Computed values

compound  space group  system  theory  result  lab value
CdBeTe2  Pna21, #33  -  DFT (r2SCAN)  bulk elastic modulus 49 GPa  -
ThMn2Zn2  I4/mmm, #139  -  DFT (r2SCAN)  density 8.15 g cm⁻³; formation energy with respect to competing phases 40 meV per atom; cohesive energy per atom 3.22 eV/atom; N(EF) 0.71 per eV per atom  -
NbVS2  P-3m1, #164  -  DFT (PBE)  computed band gap Eg 0.0 eV  -
In2SiH2Te2  Imm2, #44  -  DFT (r2SCAN)  enthalpy of formation -0.2 eV/atom  -
Ni3Ti2O8  C2/m  -  r²SCAN+U  enthalpy of formation -1.9 eV/atom  -
KTi4CO4  R-3m  -  DFT (r2SCAN)  net magnetic moment μ 0.0 μ_B/atom  -
LiMn2Cr3O8  R3m, #160  -  r²SCAN+U  atomic volume 10 Å^3/atom  -
Ba2MnScO5  Pnma, #62  -  hybrid DFT (HSE06)  lowering of the HSE06 energy gap when all spins are set parallel 0.08 eV; HSE06 band gap in the ferromagnetic state 3.26 eV  -
Si2O3S  C2, #5  -  hybrid DFT (HSE06)  computed band gap Eg 6.1 eV  -
Rb2LiYF6  Fm-3m, #225  -  DFT (PBE)  enthalpy of formation -3.3 eV/atom  -
Tl4SnTe3  I4/mcm, #140  -  DFT (r2SCAN)  density 8.35 g cm⁻³; formation energy with respect to competing phases 2 meV per atom; cohesive energy per atom 2.64 eV/atom  density 8.65 g/cm³ (tetragonal, calculated from lattice parameters, X-ray density)
RbZn2(BO3)Cl2  R32  -  r²SCAN+rVV10  G 13 GPa; Young's modulus E 35 GPa  -
RbAg2Cl3  Immm, #71  -  hybrid DFT (HSE06)  computed lowest direct bandgap 3.65 eV; density 4.06 g cm⁻³  -
Rb2HgF4  I4/mmm, #139  -  hybrid DFT (HSE06)  computed band gap Eg 3.7 eV  -
SeOCl2  P-1, #2  -  r²SCAN+D4  atomic volume 25 Å^3/atom  -
Rb2HgGePo4  I-42m, #121  -  r²SCAN+rVV10  net magnetic moment μ 0.0 μ_B/atom  -
Li2AgLuCl6  P-31c  -  hybrid DFT (HSE06)  computed band gap Eg 5.4 eV  -
NbRhSb  P63mc, #186  -  DFT (PBE)  net magnetic moment μ 0.0 μ_B/atom  -
CmF4  Imma, #74  -  DFT (r2SCAN)  atomic volume 15 Å^3/atom  -
LaHf4Zn8  P6/mmm, #191  -  DFT (PBEsol)  atomic volume 17 Å^3/atom  -
RbCr(C2O4)2·2H2O  C2/m, #12  -  DFT (r2SCAN)  atomic volume 12 Å^3/atom  volume 12.22 Å³/atom (293 K, diffraction)
Ru2TiIn  Fm-3m, #225  -  DFT (r2SCAN)  atomic volume 15 Å^3/atom  -
TaMnSi  P-62m, #189  -  DFT (r2SCAN)  maximum local magnetic moment 2.56 μ_B; Js 0.00 T; unsigned degree of spin polarisation at EF 0.0 %; magnetic energy difference ΔE = E_other − EFM (lowest-energy other order) -138 meV per magnetic atom  -
Li2EuSiO4  I-42m  -  r²SCAN+rVV10  net magnetic moment μ 0.9 μ_B/atom  -
MgMn3AsCl5  P21/m, #11  -  r²SCAN+U+rVV10  density 3.35 g cm⁻³; formation energy with respect to competing phases -16 meV per atom  -
TiMnFe2Co4  I4/mmm, #139  -  DFT (r2SCAN)  net magnetic moment μ 1.8 μ_B/atom  -
iron(III) oxide-hydroxide  Pnnm, #58  -  DFT (r2SCAN)  atomic volume 8 Å^3/atom  FeO2H (Cmc21): volume 9.32 Å³/atom (diffraction)
CsAu2As  Pnma  -  DFT (r2SCAN)  atomic volume 33 Å^3/atom  -
LaNiAl3  I4mm, #107  -  DFT (r2SCAN)  atomic volume 19 Å^3/atom  -
BeB2C2  Pmmn  compare: mixture  RPBE against the same mixture  RPBE formation energy with respect to the mixture of competing phases 23 meV per atom  -
SrFeH8  I-4m2, #119  -  DFT (r2SCAN)  net magnetic moment μ 0.0 μ_B/atom  -
AuCl3  P21/c  -  r²SCAN+rVV10  atomic volume 26 Å^3/atom  volume 26.81 Å³/atom (diffraction)